Computed values

compound & space group & system & measured & functional & remark & result \\
\hline
Sc2CoGa2 & Amm2 & - & - & DFT (PBEsol) & - & volume per atom 16.6 Å^3/atom \\
Pb2OSe & P4/nmm & - & - & LAK & doubtful: it includes the strain energy of another functional's geometry & enthalpy of formation -0.89 eV per atom \\
MnPd4Cu3Ni & Fmm2 & at 2 GPa & - & DFT (PBEsol) & - & net spin moment 0.51 μB/atom \\
WV3O8 & P2/m & - & - & DFT (PBEsol) & - & density of states N(E) averaged over approximately E_F ± 0.4 eV 0.482 states/eV per atom; spin polarization around the Fermi energy 62.84 %; largest atomic spin magnetic moment 1.336 Bohr magnetons \\
C8H8O2Te2 & P-1 & at 3 GPa & - & rVV10 & - & calculated bandgap energy 0.00 eV \\
CuTi4Al5 & P4/mmm & - & - & DFT (PBEsol) & - & bulk modulus B 122 GPa \\
LaBiIn2O6 & Pmn21 & - & - & DD-PBE0 & - & calculated bandgap energy 4.18 eV \\
ZrPt2Se6 & C2/m & - & - & r2SCAN+rVV10 & - & enthalpy of formation -0.78 eV per atom \\
Zr3InN2 & P63/mmc & - & - & hybrid DFT (HSE06) & doubtful: it includes the strain energy of another functional's geometry & enthalpy of formation -1.42 eV per atom \\
Ba2LuRuO6 & Fm-3m & - & volume = 14.15 Å³/atom (diffraction) & hybrid DFT (HSE06) & - & volume per atom 14.2 Å^3/atom \\
In2Ga2GeO8 & C2/m & -2% biaxial strain in the (001) plane & - & DFT (r2SCAN) & doubtful & hole conductivity effective mass (directional harmonic mean) 4.250 m_0 \\
MnCo7 & Fm-3m & at 9 GPa & - & LDA+SOC & - & calculated bandgap energy 0.00 eV \\
La12Pb3Al & P4/mmm & - & - & hybrid DFT (HSE06) & - & enthalpy of formation -0.40 eV per atom \\
Co4Al3 & I4/mmm & - & - & PET-OMat-S (machine-learned potential) & - & arithmetic mean of the Voigt and Reuss shear moduli 72.60 GPa; Hill-averaged Young's modulus 186.4 GPa; elastic stiffness constant C11 190.2 GPa; elastic stiffness constant C12 131.8 GPa; elastic stiffness constant C13 120.8 GPa; elastic stiffness constant C33 169.1 GPa \\
B2PAs & I-42d & - & - & DFT (r2SCAN) & - & elastic stiffness constant C33 325.6 GPa; elastic stiffness constant C44 178.0 GPa; Poisson's ratio (Hill) 0.127; theoretical Vickers hardness (H_v, empirical model) 23.47 GPa; longitudinal sound speed in the polycrystalline material 9.310 km/s; speed of sound (shear waves, polycrystal) 6.086 km/s \\
SrMnCl4 & P2/m & - & - & M11 & - & calculated bandgap energy 10.27 eV \\
CsCuF3 & P4/mbm & - & - & hybrid DFT (HSE06) & - & volume per atom 17.1 Å^3/atom \\
NiAg2Sn4 & C2/m & - & - & DFT (r2SCAN) & - & density of states N(E) averaged over approximately E_F ± 0.2 eV 0.356 states/eV per atom; arithmetic mean of the Voigt and Reuss shear moduli 31.54 GPa; Hill-averaged Young's modulus 83.05 GPa; Poisson's ratio (Hill) 0.317; longitudinal sound speed in the polycrystalline material 3.768 km/s; speed of sound (shear waves, polycrystal) 1.952 km/s \\
C2P2O6Te2 & C2/c & at 6 GPa & - & r2SCAN+D3(BJ) & - & calculated lowest direct band-gap energy E_dir 1.671 eV \\
LaMnCuP2 & F222 & - & - & DFT (PBEsol) & - & density of states N(E) averaged over approximately E_F ± 0.4 eV 0.705 states/eV per atom; spin polarization around the Fermi energy -4.59 %; largest atomic spin magnetic moment 1.579 Bohr magnetons \\
NbPtAg3Pd & C2/m & - & - & r2SCAN-L & - & density of states N(E) averaged over approximately E_F ± 0.4 eV 0.683 states/eV per atom \\
SnGeSi2O8 & Pm & on the lattice of TiGeSi2O8 & - & GW (G0W0 from r2SCAN) & - & calculated lowest direct band-gap energy E_dir 5.647 eV \\
Cs2CrClBr5 & I4mm & spins alternating (001) planes & - & HSEsol & - & net spin moment 0.00 μB/atom \\
HfNbS2Te2 & P3m1 & - & - & SevenNet-0 (machine-learned potential) & doubtful: it includes the strain energy of another functional's geometry & enthalpy of formation -0.95 eV per atom \\